First-principles data

When the orthorhombic ordered Sn₀.₅Ge₀.₅O₂ (1 0 0) surface (Cmmm, orthorhombic) (9.7 Å thick film) is calculated with DFT (PBEsol), the computed band gap is 0.65 eV.

When the (0 1 0) face of emplectite (CuBiS₂) (7.8 Å thick film) is calculated with DFT (PBEsol), the ionization energy is 4.92 eV.

We ran MACE-MPA-0 (machine-learned potential) on the orthorhombic ordered Hf₀.₂₅Zr₀.₇₅O₂ (0 0 1) surface (Immm, orthorhombic) (6.9 Å thick film) and found that its surface energy is 0.59 J/m2.

We ran PBE+D3(BJ) on a freestanding sheet of 3R-molybdenum(IV) sulfide (R3m, rhombohedral) (number of layers: 4) (remark: doubtful) and found that its electron affinity is 4.22 eV. In experiments on MoS2 (P63/mmc), the electron affinity is 4 eV.

When anhydrite (calcium sulphate) is calculated with hybrid DFT (HSE06), the computed band gap is 8.11 eV.

We ran DFT (PBEsol) on HfW2TiO8 (Pmmm) and found that its density of states within about 0.4 eV of the Fermi level is 0.603 states/eV per atom.

When a neutral Ta vacancy (site 1 of 2) in Ta3WN4 (P-6m2) (32-atom cell) is calculated with MS2, the density of states within about 0.4 eV of the Fermi level is 0.225 states/eV per atom.

When a freestanding sheet of 1T-vanadium ditelluride (1L nanosheet) is calculated with DFT (LDA), the net magnetic moment is 0.23 μB/atom.

When orthorhombic Sn₃PbSSe₂Te (Pmmm, orthorhombic) is calculated with LAK (remark: doubtful: so small a gap may close between the k-points), the computed band gap is 0.09 eV.

When the (1 0 0) face of orthorhombic FeB₂ (iron diboride) (Pnma, orthorhombic) (7.2 Å thick film) is calculated with MACE-MPA-0 (machine-learned potential), the surface energy is 1.83 J/m2.

When cubic MnFeTi₄O₈ (F4̄3m, cubic) is calculated with DFT (PBE) (remark: doubtful), the density of states within about 0.4 eV of the Fermi level is 0.580 states/eV per atom, the spin polarisation near the Fermi level is -57.66 % and the largest spin moment on one atom is 4.239 μB.

When a freestanding sheet of hexagonal WS₂ (tungsten disulphide) (P6₃/mmc, hexagonal) (1L nanosheet) is calculated with PBE+D3(BJ), the ionization energy is 5.69 eV. Measurements on WS2 (R3m) find an ionisation energy of 5.74 eV (film, 1 layer).